| Crystal | Symmetry | System | Theory | Result | expt. |
|---|---|---|---|---|---|
| NaYC2N4 | R-3m | - | DFT (PBEsol) | net spin moment 0.00 μB per atom | - |
| AgCN | R3m | start: r²SCAN | G₀W₀@r2SCAN | smallest direct quasiparticle gap from G0W0 on top of r2SCAN 5.91 eV; difference between the direct and fundamental band gaps (G0W0 from r2SCAN) 0.41 eV | - |
| Bi3Zr2Sc3 | P63/mcm | - | DFT (PBE) | heat of formation -0.53 eV/atom | - |
| Nb2NaTe4 | P3m1 | - | vdW-DF3-opt2 | heat of formation -0.52 eV/atom | - |
| TlC2N3 | Imm2 | - | r2SCAN+rVV10 | calculated E_gap 3.45 eV | - |
| CrLuC2 | Pnma | - | a learned potential, quasi-harmonic to first order, on a structure that the potential relaxed and DFT didn't | MLIP-predicted CLTE at room temperature, averaged over the three axes 7.2 10⁻⁶/K; mean αL (ML potential, 300–1000 K) 8.6 10⁻⁶/K; thermodynamic Grüneisen parameter at room temperature computed with a machine-learned interatomic potential 1.59; αV KT (300 K, ML potential) 4.45 MPa/K; linear thermal expansion coefficient along the a axis at room temperature from a machine-learning potential -0.4 10⁻⁶/K; linear thermal expansion coefficient along the b axis at room temperature from a machine-learned potential 16.8 10⁻⁶/K | - |
| In2TlNi3 | P6/mmm | - | DFT (r2SCAN) | electron-phonon resistivity at room temperature along the direction of highest conductivity 3.82 μΩ-cm; resistivity anisotropy ρ_max/ρ_min 6.73; Ziman resistivity ρe-ph at T = 77 K (r²SCAN) 1.50 μΩ-cm; temperature coefficient of the phonon-limited resistivity at room temperature in r2SCAN 0.36 % per K; Drude mean free time of electrons at room temperature from the r2SCAN functional 21.5 fs; ħω_p (r²SCAN) 5.07 eV | - |
| Pb2TeI2 | R-3m | temperature: 300, bands: hse06, carriers: holes, doping: 19 | AMSET (r2SCAN's bands fitted to HSE06's, with spin-orbit coupling) | Seebeck coefficient calculated with AMSET at room temperature and a hole concentration of 10¹⁹ cm⁻³ 143 uV/K | - |
| LiAs | P212121 | - | G0W0 with spin-orbit coupling | calculated E_gap 1.46 eV | - |
| ThCI | C2/m | - | r2SCAN+rVV10 | calculated E_gap 0.00 eV | - |
| MoCdMg2O6 | R3 | - | hybrid DFT (HSE06) | calculated E_gap 3.59 eV | - |
| TaLi3Se4 | P-43m | - | hybrid DFT (HSE06) | calculated Eg^dir 3.79 eV | - |
| RbKCu2H4 | C2 | - | DFT (r2SCAN) | heat of formation -0.20 eV/atom | - |
| CrBaSe2 | Cmcm | - | DFT (r2SCAN) | heat of formation -1.53 eV/atom | - |
| RhTe3 | Pmma | - | r2SCAN+D4 | calculated E_gap 0.00 eV | - |
| Ca2NaSbS4 | Fmm2 | - | DFT (r2SCAN) | volume per atom 23.4 A^3/atom | - |
| AlOCl | Pca21 | - | an independent-particle absorption spectrum (r2SCAN+rVV10, shifted to G0W0's gap) | constringence 80.2; polarization-dependent absorption edge shift 0.49 eV; photovoltaic efficiency limit for an absorber thickness of 500 nm 0.0 %; optical absorption coefficient α at 230 nm 0.00 per μm; birefringence at 230 nm 0.081; n(230 nm) 1.63 | - |
| ZrAsS | Immm | - | DFT (r2SCAN) | volume per atom 19.3 A^3/atom | - |
| YOBr | P4/nmm | - | r2SCAN+rVV10 | calculated density 5.08 g/cm^3; cohesive energy of the solid 6.16 eV/atom | - |
| MoNaO3 | Pnma | - | DFT (r2SCAN) | ωp,mid/ωp,max (principal values) 0.98; a* − b* -5 | - |
| TlSbS2 | P21/m | - | r2SCAN+rVV10 | volume per atom 25.6 A^3/atom | TlSbS2 (P-1): volume = 26.66 Å³/atom (diffraction) |
| YLa3Sb2 | P-4m2 | - | DFT (r2SCAN) | volume per atom 32.7 A^3/atom | - |
| TbLiCs2F6 | Fm-3m | - | DFT (r2SCAN) | volume per atom 17.1 A^3/atom | - |
| PtAu | R-3m | - | DFT (PBEsol) | electron-phonon resistivity at room temperature along the direction of highest conductivity 3.18 μΩ-cm; resistivity anisotropy ρ_max/ρ_min 1.37; resistivity due to phonon scattering at 77 K, calculated with Ziman's formula 0.76 μΩ-cm; temperature coefficient of the phonon-limited resistivity at room temperature 0.347 % per K; Drude relaxation time at room temperature 26.5 fs; unscreened plasma energy ħω_p calculated with the PBEsol functional 6.89 eV | - |